Crystal; Symmetry; Case; experimental value; Theory; Remark; Result
Ni2HfSi2; I4/mmm, no. 139; -; -; HSE06; -; volume 13.4 Å³/atom
BaY2O4 (barium yttrium oxide); Fd-3m, no. 227; +0.75% (110) biaxial strain; unstrained BaY2O4 (orthorhombic, Pnma): thermal conductivity 3.1 W/(m K) (298 K); PBEsol; -; "lowest optical phonon at the zone centre (negative if imaginary) 105.7 cm⁻¹; mean lattice thermal conductivity at 300 K 8.308 W/(m K); mean lattice thermal conductivity at 300 K with a single isotope of each element 8.325 W/(m K)"
CaAuSb; P63mc; -2.4% uniaxial strain along [1-100]; -; PBEsol; without LO-TO splitting; top optical phonon 218 cm-1
GaCaGeH; P3m1, no. 156; -; volume 17.90 Å³/atom (diffraction); SevenNet-l3i5 (machine-learned potential); -; volume 18.0 Å³/atom
SnMoNb6; Pm-3, no. 200; -; -; r²SCAN; -; energy of formation -0.14 eV/atom
AuAgCs3Cl2Br3; I4mm, no. 107; -; -; LDA; -; hole mass (harmonic mean over directions) 1.948 m_e
ZrTiS6; Pm; +3.6% shear strain between [010] and [001]; -; rVV10; -; calculated smallest direct gap 0.681 eV
PdIn2; Fm-3m; -; -; LDA; -; energy of formation -0.44 eV/atom